DFT results

[HSE12] FeCo4Ni8 intermetallic (space group C2/m), P = 6 GPa: magnetic moment = 1.31 μB/atom
[r²SCAN] CoCuAl2 (space group P4/mmm), on the lattice of RuCuAl2 (remark: without LO-TO splitting): highest zone-center phonon = 393 cm-1
[PBEsol] Hf1 O4 Si1 (space group F-43m), -1.2% axial strain in the [110] direction (remark: without LO-TO splitting): highest zone-center phonon = 1066 cm-1 [experiment: unstrained Hf1 O4 Si1 (I41/amd): highest zone-centre phonon = 1018 cm⁻¹ (Raman spectroscopy)]
[evGW0@r2SCAN] In2SnF4 (indium tin fluoride) (space group I4/mmm), same cell size and shape as In2PbF4: onset of strong absorption (10 per μm) = 3.595 eV, reflectance at 589 nm = 15.82 %, refractive index at 589 nm = 2.321, extinction coefficient at 589 nm = 0.000, refractive index at 193 nm = 1.309, extinction coefficient at 193 nm = 1.342
[WC] YPd5Al2 intermetallic (space group I4/mmm): density of states within about 0.2 eV of the Fermi level = 0.270 states/eV per atom
[PET-OMAD-S (machine-learned potential)] MoO3 (molybdenum oxide) (space group P63): volume = 12.1 Å³/atom [experiment: MoO3 (Pnma): volume = 12.69 Å³/atom (diffraction)]
[LDA] FeCoGa intermetallic (space group P63/mmc): density of states within about 0.2 eV of the Fermi level = 0.763 states/eV per atom, spin polarisation near the Fermi level = -42.78 %, largest spin moment on one atom = 2.343 μB
[vdW-DF-cx] Fe2Ga2O5 (iron gallium oxide) (space group P-3m1), opposite spins on successive (11-20) layers: magnetic moment = 0.00 μB/atom
[optPBE-vdW] Cd1 Hg2 S1 Te2 (space group I-4m2): volume = 33.7 Å³/atom
[PBEsol] Pd5Ag2Te (palladium silver telluride) (space group I4mm) (remark: without LO-TO splitting): highest zone-center phonon = 226 cm-1
[PBEsol] CrV2WN4 (chromium vanadium tungsten nitride) (space group P3m1), P3m1 ordering, 9% unlike pairs: computed band gap = 0.00 eV
[AM05] CuAg6Sn2 (space group P-62m): computed band gap = 0.00 eV
[HSE06] Ba1 Ge1 Li2 S1 Se3 (space group P1): computed band gap = 2.52 eV
[LDA] HfCr4In3 (space group P4/mmm): magnetic moment = 1.26 μB/atom
[r²SCAN] Mg3Lu4Ga (space group P4/mmm), on the lattice of Mg3Y4Ga: density of states within about 0.2 eV of the Fermi level = 0.755 states/eV per atom
[BEEF-vdW] Co5PtCu intermetallic (space group I4mm): magnetic moment = 1.22 μB/atom